Formula	Symmetry	System	Functional	Remark	Result	experimental value
ordered MgS₀.₈₇₅Se₀.₁₂₅	P3m1	[0001] axis strained by +1%, remaining dimensions unchanged	DFT (PBEsol)	-	conduction-band effective mass 0.24 m₀	-
Au₂HgSiTe₄	I4̄2m	-	DFT (PBE)	-	atomic volume 31.9 Å³ per atom	-
In3GaSe3S	P3m1	+3% biaxial strain in the (0001) plane	PET-MAD-S 1.6+D3(BJ) (machine-learned potential)	-	frequency of the lowest Γ-point optical mode (negative values denote imaginary frequencies) 20.92 cm⁻¹	-
Sn2ZrPbO6	Fm-3m	-	MACE-MPA-0 (machine-learned potential)	-	atomic volume 15.0 Å³ per atom	-
HfZr2NbSe8	R3m	at 4 GPa	DFT (PBEsol)	-	lattice parameter a 4.848 Å; c-axis lattice parameter 34.76 Å; ρ 7.646 g/cm3; ⟨d_NN⟩ 2.627 Å; average distance from the Nb site to its 8 nearest neighbors 2.748 Å	-
AgI	F-43m	+1.5% biaxial strain in the (001) plane	DFT (PBE)	-	total energy per atom referenced to zero strain 0.856 meV per atom; mean in-plane normal stress in the tension-positive convention 0.253 GPa	-
PdCo₂	I4/mcm	-	DFT (PBEsol)	-	ρ 9.459 g/cm3; ⟨d_NN⟩ 2.256 Å; lattice parameter a 5.619 Å; c-axis lattice parameter 4.988 Å; average distance from the Pd site to its 10 nearest neighbors 2.514 Å	-
sodium ferrite (NaFeO₂)	C2/m	under biaxial strain of +2% in the (001) plane, other dimensions fixed	PBE+U	-	magnetic moment per atom 0.00 μ_B/atom	unstrained NaFeO2 (R-3m): saturation moment per atom 1.25 μB (in a saturating field, pulsed-field magnetization to 25 T)
Fe₂Co₃Ni₃	Fmmm	-	DFT (PBEsol)	-	lattice parameter a 6.934 Å; unit cell dimension b 6.974 Å; c-axis lattice parameter 7.004 Å; ρ 9.111 g/cm3; ⟨d_NN⟩ 2.459 Å; shortest Fe–neighbor distance in the first coordination shell 2.459 Å	-
Ti₂ZnN₂	P4mm	P = 10 GPa	DFT (PBE)	-	electronic DOS in a window of about ±0.2 eV centered on the Fermi energy 0.473 states/eV per atom	-
CsRbTl₂BrCl₅	Imm2	-	DFT (PBEsol)	-	lattice parameter a 7.739 Å; unit cell dimension b 7.888 Å; c-axis lattice parameter 11.36 Å; ρ 4.234 g/cm3; ⟨d_NN⟩ 2.839 Å	-
MgCdSn₄O₆	P3m1	-	revPBE	-	atomic volume 19.0 Å³ per atom	-
Mo3ReS4Te4	Pm	-	DFT (PBEsol)	-	electronic DOS in a window of about ±0.4 eV centered on the Fermi energy 0.350 states/eV per atom	-
HfFe₆Si₆	P6/mmm	-	PET-OMat-S (machine-learned potential)	not the ground state	C44 104.3 GPa; polycrystalline Poisson's ratio ν (Hill average) 0.290; isotropic aggregate V_P 6.447 km/s; shear sound speed (polycrystalline) 3.508 km/s; elastic-constant Debye temperature T_D 505.1 K	-
Co3Fe	Pm-3m	-	DFT (PBEsol)	-	atomic volume 10.6 Å³ per atom	-
Zn₂GaAl₃O₈	Cm	-	MACE-MPA-0 (machine-learned potential)	-	bulk modulus B_0 181 GPa	-
PbSn₄Te₅	I4/mmm	+3% (100) biaxial strain	r2SCAN meta-GGA	-	total energy per atom referenced to zero strain 14.99 meV per atom; mean in-plane normal stress in the tension-positive convention 2.297 GPa	-
ordered AuGa₀.₅Al₁.₅	Pmmm	P = 9 GPa	DFT (PBE)	-	calculated bandgap energy 0.00 eV	-
germanium monoxide (GeO)	-	free-standing 2D crystal, at the lattice parameters of NiO	DFT (PBEsol)	-	VBM depth below vacuum 5.25 eV	-
Gd₃Ni₈Sb₄	Fm3̄m	-	PBE+U	-	lattice parameter a 12.68 Å	-
IrCoSi₄	R3̄m	P = 16 GPa	DFT (PBEsol)	-	atomic volume 12.9 Å³ per atom	-
cubic nickel diarsenide	-	-	DFT (PBE)	-	polycrystalline Poisson's ratio ν (Hill average) 0.291; isotropic aggregate V_P 5.172 km/s; shear sound speed (polycrystalline) 2.808 km/s; elastic-constant Debye temperature T_D 368.4 K	-
PbMgSSe	P63mc	-	rev-vdW-DF2	-	ρ 5.209 g/cm3; ⟨d_NN⟩ 2.608 Å; lattice parameter a 4.052 Å; c-axis lattice parameter 15.36 Å; average distance from the Mg site to its 4 nearest neighbors 2.513 Å	-
γ-Ge3N4	Fd-3m	-	RPBE	doubtful: it includes the strain energy of another functional's geometry	relative energy vs. the I4̄3d polymorph 23.97 meV per atom	-
MnRhNiSn	F-43m	at 10 GPa	DFT (PBEsol)	-	electronic DOS in a window of about ±0.2 eV centered on the Fermi energy 0.712 states/eV per atom; mean Fermi velocity ⟨v_F⟩ 4.092 10⁵ m/s; spin polarization ratio near the Fermi energy -31.42 %; largest single-site spin moment (m_max) 3.500 μB	-
molybdenum diselenide (MoSe₂)	-	free-standing 2D crystal, biaxially strained in plane by -1.5%	DFT (PBEsol)	without LO-TO splitting	highest phonon wavenumber at q = 0 (without LO–TO splitting) 359 cm⁻¹	-
zinc silicon nitride (ZnSiN₂)	P3m1	under biaxial strain of +2.25% in the (0001) plane, other dimensions fixed	DFT (PBE)	-	frequency of the lowest Γ-point optical mode (negative values denote imaginary frequencies) 167.3 cm⁻¹	-
rock-salt lead telluride	-	P = 1.5 GPa	r2SCAN meta-GGA	-	calculated smallest direct gap 0.966 eV	PbTe (rocksalt, Fm-3m) at ambient pressure: smallest direct gap 0.32 eV (300 K, direct)
Sn4Ge2Se3Te3	P3m1	-	DFT (PBE)	doubtful: the gap is so narrow that the bands may be crossed or inverted	calculated bandgap energy 0.12 eV	-
ordered Hf₀.₅Zr₀.₅Nb₂	F4̄3m	-	PET-OMat-S (machine-learned potential)	-	isotropic aggregate V_P 4.321 km/s; shear sound speed (polycrystalline) 1.518 km/s; elastic-constant Debye temperature T_D 188.7 K	-
MnFePd₃Ni₃	P4̄m2	+2% (001) biaxial strain	DFT (PBEsol)	-	electronic DOS in a window of about ±0.2 eV centered on the Fermi energy 0.689 states/eV per atom; spin polarization ratio near the Fermi energy -42.85 %; largest single-site spin moment (m_max) 3.714 μB; total energy per atom referenced to zero strain 6.814 meV per atom; mean in-plane normal stress in the tension-positive convention 4.267 GPa	-
ordered HfSe₀.₅Te₁.₅	Pm	-	r2SCAN meta-GGA	-	average distance from the Hf site to its 6 nearest neighbors 2.835 Å	-